LiHoP4O12 (C2/c): theory against experiment

### Volume
| source | value | notes |
|---|---|---|
| lab | 12.31 Å³/atom | 293 K, diffraction |
| r2SCAN | 12.17 Å³/atom | calculated |